The (100) surface of ordered Ga$_{0.2}$Al$_{0.8}$Sb (Imm2, orthorhombic) (8.7 Å thick layer) was studied in DFT (PBEsol), where its ionization potential equals 4.82 eV.

Within DFT (PBEsol), ordered In$_{0.75}$Ga$_{0.25}$Te$_{0.5}$Se$_{0.5}$ (C2, monoclinic) is found to have a cell volume per atom of 27.6 Å³ per atom.

Within r2SCAN meta-GGA, the (001) surface of tetragonal scheelite BiVO$_4$ (11.6 Å thick layer) is found to have a surface formation energy of 0.46 J m-2.

Within PBE+D3(BJ), a nanosheet of MoSeTe (P2$_1$/m, monoclinic) (2L) is found to have a density of states N(E) averaged over approximately E$_F$ ± 0.2 eV of 0.329 states/eV per atom.

ordered SnS$_{0.5}$Te$_{0.25}$Se$_{1.25}$ (Pm, monoclinic) was studied in PBE+D3(BJ), where its cell volume per atom equals 25.6 Å³ per atom.

matlockite-type BaFCl (P4/nmm) was studied in DFT (PBE), where its a equals 4.427 Å, its unit cell dimension c equals 7.320 Å, its density ρ equals 4.440 g cm⁻³, its mean nearest-neighbour distance equals 2.861 Å and its smallest interatomic separation equals 2.672 Å. In experiments on it, a = 4.394, c = 7.225 Å (diffraction) and the density is 4.51 g/cm³ (tetragonal, 291 K).

A sheet of InGaSe2 (Cm) (1 layer) was studied in PBE+D3(BJ), where its hole effective mass (harmonic mean over directions) equals 3.594 m0.

The (11-20) surface of TaNbC (P3m1, trigonal) (7.8 Å thick layer) was studied in DFT (PBE), where its density of states N(E) averaged over approximately E$_F$ ± 0.2 eV equals 0.637 states/eV per atom.

Within DFT (PBEsol), the (110) surface of zinc blende CdS (6.2 Å thick layer) is found to have a surface formation energy of 0.46 J m-2.

Within DFT (PBE), α-Sn (Fd-3m) is found to have a density of states N(E) averaged over approximately E$_F$ ± 0.4 eV of 0.099 states/eV per atom and a maximum phonon frequency at Γ (simulation cell) of 176.0 cm⁻¹.

The (001) surface of B1 HfN (4.5 Å thick layer) was studied in DFT (PBE), where its mean nearest-neighbour distance equals 2.250 Å, its separation of the film's two opposite outermost atomic planes equals 2.378 Å and its smallest interatomic separation equals 2.250 Å.

The (010) surface of SiGe (Ama2) (5.5 Å film, hydrogen-capped) was studied in DFT (PBEsol), where its ionization potential equals 5.20 eV.

Within PBE+D3(BJ), FeVS2Te2 (Cm) is found to have an a of 12.14 Å, a b of 3.347 Å, a unit cell dimension c of 5.639 Å, a density ρ of 6.251 g cm⁻³, a mean nearest-neighbour distance of 2.390 Å and a lattice parameter β (conventional cell) of 98.83 °.

Within revPBE+D3(BJ), the (100) surface of orthorhombic ZnGeN2 (Pna21) (5.4 Å film) is found to have an ionization potential of 5.59 eV.

S substituting for Cl (site 6 of 6) in Ir2Cl3Br3 (Pm) (1 in 12) was studied in PBE+D3(BJ), where its a equals 6.198 Å, its b equals 6.328 Å, its unit cell dimension c equals 10.71 Å, its ⟨d⟩ from the doped site to its 2 NNs equals 2.249 Å and its atomic volume change ΔΩ/Ω$_0$ equals -0.373 %.

The (110) surface of CsCl-type RhAl (12.7 Å thick layer) was studied in DFT (PBE), where its density of states N(E) averaged over approximately E$_F$ ± 0.2 eV equals 0.331 states/eV per atom.

Within HSE06 hybrid DFT, a V$_{\mathrm{O}}^{0}$ center (site 5 of 8) in ordered BeAl$_{1.5}$Ga$_{0.5}$O$_4$ (Pm, monoclinic) (supercell of 42 atoms) is found to have a computed maximum gap around the Fermi energy of 3.019 eV and a computed gap between the highest occupied and lowest unoccupied levels of 3.019 eV.

Within PET-OMat-S+D3(BJ) (machine-learned potential), ScGaS$_3$ (P3m1, trigonal) is found to have a formation enthalpy of -1.40 eV/atom.

The (101) surface of AgO (P4$_2$/mmc, tetragonal) (8.3 Å thick layer) was studied in DFT (PBE) (remark: doubtful: it includes the strain energy of another functional's geometry), where its surface formation energy equals 0.59 J m-2.

Within AM05, the (100) surface of MoCoNiCu (I-4m2, tetragonal) (5.4 Å thick layer) (remark: doubtful: it includes the strain energy of another functional's geometry) is found to have a surface formation energy of 3.11 J m-2.

3C-SiC (F-43m, cubic) was studied in DFT (PBE), where its cell volume per atom equals 10.5 Å³ per atom. Experiment gives SiC (F-43m) a volume of 10.35 Å³/atom (diffraction).

A neutral Se vacancy in Zn4TeSe3 (P-43m) (32-atom cell) was studied in DFT (PBE), where its mean outward displacement of first-shell atoms from the defect site equals 0.015 Å and its greatest distance moved by any host atom equals 0.740 Å.

Within DFT (PBEsol), Al (Fm-3m) is found to have a cell volume per atom of 16.2 Å³ per atom. In the lab, it shows a volume of 16.60 Å³/atom (diffraction).

Within DFT (PBEsol), the (010) surface of ordered Mg$_{0.5}$Zn$_{0.5}$O (Cm, monoclinic) (4.9 Å thick layer) is found to have an E$_{vac}$ − E$_{CBM}$ of 3.51 eV.

rhombohedral WS$_2$ was studied in HSE06@PBE, where its computed E$_g$ equals 1.47 eV. Experiment gives it an optical gap of 2.07 eV (3R).

A Ge$_{\mathrm{Si}}^{0}$ center (next to 2 Ge, 2 Si and 8 Ti) in ordered TiSi$_{0.75}$Ge$_{0.25}$ (P2/m, monoclinic) (32-atom simulation cell, with respect to the elemental phases) was studied in SCAN (remark: doubtful: it includes the strain energy of another functional's geometry), where its defect formation enthalpy ΔH$_f$ equals -0.07 eV.

Within PBE+D3, the (11-20) surface of BaSi$_2$ (P6/mmm, hexagonal) (10.3 Å thick layer) is found to have a density of states N(E) averaged over approximately E$_F$ ± 0.2 eV of 0.271 states/eV per atom.

A F$_{\mathrm{i}}^{0}$ center in Na$_2$HgO$_2$ (I4/mmm, tetragonal) (supercell of 25 atoms) was studied in DFT (PBE), where its greatest distance moved by any host atom equals 0.132 Å.

Within DFT (PBEsol), Ti$_2$PtNiGe$_2$ (R3m, rhombohedral) is found to have an electron effective mass of 2.35 m0.

The (001) surface of rock salt KH (16.8 Å thick layer) was studied in PET-OMat-S+D3(BJ) (machine-learned potential), where its surface formation energy equals 0.22 J m-2.

HfZrO4 (Pmn21) was studied in r2SCANh, where its computed maximum gap around the Fermi energy equals 5.163 eV and its computed gap between the highest occupied and lowest unoccupied levels equals 5.163 eV.

Within rev-vdW-DF2, a sheet of Pb2Sn2SeS5 is found to have a mixing energy relative to isostructural PbSnSe$_3$ and PbSnS$_3$ sheets of 6.153 meV/atom.